First-principles data

formula, space group, functional, volume per atom [Å^3/atom], observed
gamma-GaSe, R3m, rev-vdW-DF2, 24.9, GaSe (P63/mmc): volume 24.13 Å³/atom (diffraction)